DFT results

Task: estimate the r2SCAN meta-GGA result for a 2D form of ReSSe.
Answer: density of states within about 0.2 eV of the Fermi energy 0.673 states/eV per atom

Task: estimate the MACE-MPA-0 (machine-learned potential) result for orthorhombic Cs2AgTaS4 in Fddd (uniaxial strain ε = +1% along [001]).
Answer: cell volume per atom 34.7 Å3/atom
Experiment gives unstrained Cs2AgTaS4 (Fddd) a volume of 32.40 Å³/atom (diffraction).

Task: estimate the DFT (PBE) result for Ti2MnFe in P4/mmm (+1.5% biaxial strain in the (001) plane).
Answer: strain perpendicular to the (001) plane -0.828 %

Task: estimate the DFT-LDA result for Al2PAs in R3m.
Answer: polycrystalline shear modulus in the Voigt-Reuss-Hill approximation 43.73 GPa, modulus of elasticity (Hill average) 110.9 GPa, elastic modulus C11 146.6 GPa, elastic modulus C12 50.97 GPa and elastic modulus C13 41.69 GPa

Task: estimate the vdW-DF-cx result for orthorhombic NbVN2 in Pmma.
Answer: calculated Eg 0.00 eV

Task: estimate the RPBE result for hexagonal strontium oxide in P63/mmc (initialized in the P63/mmc phase).
Answer: formation enthalpy -2.47 eV atom⁻¹
When SrO (NaCl type, Fm-3m) is measured, the formation enthalpy is -592 kJ/mol, or -3.068 eV/atom (298 K).

Q: What does PET-OMAD-S (machine-learned potential) give for hexagonal silica in P6222 (uniaxial strain ε = +2% along [11-20])?
A: The energy difference ΔE with respect to the unstrained lattice is 2.054 meV/atom and the uniaxial stress (+ tensile, − compressive) is 2.392 GPa.

Task: estimate the DFT (PBEsol) result for trigonal GeTaCSn in P3m1.
Answer: density of states within about 0.4 eV of the Fermi energy 0.477 states/eV per atom

Task: estimate the DFT (PBE) result for trigonal TaVCrC in P-3m1 (under 12 GPa).
Answer: density of states within about 0.2 eV of the Fermi energy 0.653 states/eV per atom

Task: estimate the DFT (PBEsol) result for monoclinic CdPbO2 in P21/m.
Answer: cell volume per atom 18.7 Å3/atom

Task: estimate the SevenNet-0 (machine-learned potential) result for tetragonal GeSi5 in I-4m2 (biaxially strained by -1.5% in the (001) plane).
Answer: cell volume per atom 20.6 Å3/atom

Q: What does PBE+D3(BJ) give for HfZrS4 in P-3m1?
A: The ε(0) is 33.6.

Q: What does DFT (PBEsol) give for wurtzite gallium arsenide in P63mc?
A: The unit-cell parameter a is 3.994 Å, the lattice parameter c is 6.581 Å, the theoretical density is 5.284 g/cm³ and the average distance from each atom to its closest neighbor is 2.450 Å.
In experiments on GaAs (P63mc), a = 3.989, c = 6.564 Å (powder). In experiments on GaAs (sphalerite, F-43m), the density is 5.318 g/cm³.

Task: estimate the DFT-LDA result for orthorhombic TiNiAl in Amm2 (uniaxial strain ε = +1% along [010]).
Answer: first-shell Ni bond distance (max.) 2.827 Å and average strain perpendicular to the loading direction -0.204 %

Q: What does r2SCAN meta-GGA give for stannite copper cadmium tin selenide (under 4 GPa)?
A: The relative volume variation is -5.606 %.

Q: What does DFT (PBE) give for orthorhombic TaVP2 in Imm2?
A: The average vF is 2.561 10⁵ m/s.

Q: What does Stillinger-Weber (force field) give for trigonal Zn6S2Se3Te in P3m1 (remark: without LO-TO splitting)?
A: The maximum zone-center phonon frequency (no LO-TO splitting) is 446 cm^-1.

Q: What does DFT (PBE) give for monoclinic ordered Hf0.5Zr0.5O2 in Pc (biaxially strained by +2% in the (010) plane)?
A: The electron effective mass m* is 1.94 m_0.

Q: What does GW (G0W0@PBE) give for berndtite (tin disulfide) in P-3m1?
A: The calculated direct gap Eg,dir is 2.425 eV.
Measurements on it find a smallest direct gap of 2.88 eV (CdI2 type, single crystal, forbidden direct transitions, optical absorption).

Task: estimate the HSE06 hybrid DFT result for a sheet of GeTe.
Answer: electron affinity (EA) 3.25 eV

Q: What does GW (G0W0@PBEsol) give for Ca2ZnN2 in I4/mmm?
A: The calculated Eg is 1.64 eV.
Experiment gives it an optical gap of 1.6 eV (roughly, an indirect gap, at 300 K, by diffuse reflectance, on a polycrystal).

Task: estimate the DFT-LDA result for Cs2Pb2ClBr5 in Fmm2 (-2.4% biaxial strain in the (010) plane).
Answer: calculated direct gap Eg,dir 1.357 eV

Q: What does DFT (PBEsol) give for hcp Ir in P63/mmc (+1.5% biaxial strain in the (11-20) plane)?
A: The density of states within about 0.2 eV of the Fermi energy is 1.254 states/eV per atom.

Q: What does DFT (PBEsol) give for orthorhombic silver zinc tin sulfide in Pmn21?
A: The cell volume per atom is 22.2 Å3/atom.